Task: estimate the r2SCAN+rVV10 result for Th2TeI2 (R-3m, rhombohedral).
Answer: ρ_calc 8.09 g/cm3, E_coh per atom 4.86 eV atom⁻¹ and DOS at the Fermi level 0.341 per eV per atom

Q: What does r2SCAN+U give for Cs5Na4Ce3F18 (Cm, monoclinic)?
A: The formation enthalpy is -3.5 eV atom⁻¹.

Task: estimate the GGA-PBE result for Ba2MgAs2 (Ibam, orthorhombic).
Answer: formation enthalpy -1.1 eV atom⁻¹

Q: What does r2SCAN+rVV10 give for orthorhombic BaCl2 (Pnma, orthorhombic)?
A: The ρ_calc is 3.99 g/cm3, the energy relative to competing phases is -1479 meV atom⁻¹ and the E_coh per atom is 4.65 eV atom⁻¹.
As measured, it has a density of 3.9 g/cm³ (given as relative density) and a cohesive energy of 1282 kJ/mol, or 4.429 eV per atom (298 K, enthalpy of atomisation at 298.15 K).

Q: What does r²SCAN give for CrAl8 (P63/mcm)?
A: The mean atomic volume is 16 Å^3/atom.

Q: What does r²SCAN give for Li6SiS4I2 (P1, triclinic) (species: SiI4 SiS2)?
A: The energy to give off solid SiI4 is 2.94 eV per formula unit of SiI₄, the relative mass loss Δm/m0 for the first SiI4 release step is 59.3 %, the energy to give off solid SiS2 is 0.76 eV per formula unit of SiS₂ and the relative mass loss Δm/m0 for the first SiS2 release step is 20.4 %.

Task: estimate the GGA-PBE result for Pd8Pt (I4/mmm, tetragonal).
Answer: formation enthalpy 0.0 eV atom⁻¹

Task: estimate the r2SCAN+U result for Li2SnO3 (C2/m).
Answer: ρ_calc 5.03 g/cm3
Experiment gives Li2SnO3 (β, C2/c) a density of 4.98 g/cm³ (single crystal, X-ray density, X-ray diffraction).

Q: What does GGA-PBE give for Rb2WO4 (P-3m1, trigonal)?
A: The mean atomic volume is 23 Å^3/atom.
In experiments on Rb2WO4 (C2/m), the volume is 20.38 Å³/atom (diffraction).

Task: estimate the r2SCAN+rVV10 result for NdSn2Sb2 (Fmmm, orthorhombic).
Answer: ρ_calc 7.21 g/cm3, energy relative to competing phases 51 meV atom⁻¹ and DOS at the Fermi level 0.38 per eV per atom

Task: estimate the r2SCAN+rVV10 result for Mn2NiAl (Pmma, orthorhombic).
Answer: max. atomic moment 3.58 Bohr magnetons, magnetic polarization J 0.00 T, magnitude of the spin polarization at the Fermi level 0.0 % and energy change from FM to the most stable non-FM ordering -146 meV per magnetic atom

Q: What does r2SCAN+rVV10 give for (NH4)2(Br2)Br2 (I4/mmm, tetragonal)?
A: The total magnetic moment per atom is 0.0 μB per atom.

Task: estimate the r²SCAN result for Eu2Hf2O7 (P-4m2).
Answer: ρ_calc 8.54 g/cm3, energy relative to competing phases 296 meV atom⁻¹ and E_coh per atom 6.62 eV atom⁻¹

Task: estimate the r²SCAN result for Ba2SnWO6 (R3).
Answer: formation enthalpy -2.5 eV atom⁻¹

Task: estimate the GGA-PBEsol result for LiMgPdCu (P4/nmm).
Answer: total magnetic moment per atom 0.0 μB per atom

Q: What does r²SCAN give for Mg8Ti3SiO16 (P-4m2, tetragonal)?
A: The mean atomic volume is 10 Å^3/atom.

Task: estimate the r²SCAN result for K2ZrAs2Se6 (P-3, trigonal).
Answer: high-frequency dielectric constant ε∞ (r2SCAN) 7.22

Task: estimate the r²SCAN result for NaAsTeSe (Cc).
Answer: computed band gap Eg 0.7 eV

Task: estimate the r²SCAN result for rock salt SnAs.
Answer: mean atomic volume 24 Å^3/atom

Task: estimate the GGA-PBE result for Cr2F5 (Cmmm, orthorhombic).
Answer: total magnetic moment per atom 0.0 μB per atom

Q: What does r2SCAN+U give for Ag3Mn2Sb3O12 (R3, rhombohedral) (remark: the magnetic order is undecided)?
A: The total magnetic moment per atom is 0.1 μB per atom.

Q: What does HSE06 give for CrTiO3 (R3c)?
A: The max. atomic moment is 2.39 Bohr magnetons and the magnetic polarization J is 0.46 T.

Task: estimate the r2SCAN+U result for Mn5VO8 (P-1) (remark: the magnetic order is undecided).
Answer: total magnetic moment per atom 0.1 μB per atom

Q: What does r2SCAN+rVV10 give for BaMgTe2 (I4/mcm, tetragonal)?
A: The formation enthalpy is -1.5 eV atom⁻¹.

Q: What does r²SCAN give for MgIrB (P6222, hexagonal)?
A: The ρ_calc is 9.97 g/cm3, the E_coh per atom is 5.51 eV atom⁻¹ and the DOS at the Fermi level is 0.24 per eV per atom.

Q: What does r2SCAN+U give for elpasolite-type K2LiFeF6 (Fm-3m)?
A: The mean atomic volume is 13 Å^3/atom.

Task: estimate the GGA-PBE result for CsMnPt2 (I-42d, tetragonal).
Answer: mean atomic volume 28 Å^3/atom

Task: estimate the r2SCAN+U result for AlCrSbO6 (P42nm, tetragonal).
Answer: total magnetic moment per atom 0.0 μB per atom

Task: estimate the r²SCAN result for SrGa2H2 (P-3m1, trigonal).
Answer: elastic shear modulus 46.6 GPa and E 107 GPa

Task: estimate the r²SCAN result for MgBeO2 (I-42d, tetragonal).
Answer: ρ_calc 3.00 g/cm3, energy relative to competing phases 150 meV atom⁻¹ and E_coh per atom 5.62 eV atom⁻¹

Task: estimate the r²SCAN result for PbHgF4 (I41/amd).
Answer: total magnetic moment per atom 0.0 μB per atom

Task: estimate the G₀W₀@HSE06 result for Ba2MgH6 (P-3m1, trigonal) (start: HSE06).
Answer: minimum direct G0W0 band gap (HSE06 starting point) 5.20 eV and smallest vertical gap relative to the band gap Eg, both from HSE06-based G₀W₀ 0.09 eV